Calculated properties

1. trigonal tribarium diphosphide (No. 164): HSE06 calculated smallest direct gap 1.091 eV
2. monoclinic CuNbO3 (No. 12), under biaxial strain of +0.8% in the (001) plane: DD-r2SCANH calculated smallest direct gap 2.477 eV; vs observed: unstrained CuNbO3 (C2/m): smallest direct gap 2.09 eV (powder, diffuse reflectance)
3. tetragonal ordered Zn0.5Cd0.5O (No. 123), +3.6% strain along the [001] axis, no transverse cell relaxation: HSE06 (remark: doubtful) calculated smallest direct gap 2.389 eV
4. AlB3N4 (P-4m2), +3% uniaxial strain along [110]: GW (G0W0@HSE06) calculated smallest direct gap 5.174 eV
5. orthorhombic InN2Y (No. 31): HSE06 calculated smallest direct gap 2.166 eV
6. AlB4P4Sb (I-4): HSE06 calculated smallest direct gap 2.411 eV
7. orthorhombic BaCa2S3 (No. 71): evGW0@PBEsol calculated smallest direct gap 3.652 eV
8. RbPBr6 (C2/m), +1.5% biaxial strain in the (001) plane: MS1 calculated smallest direct gap 1.185 eV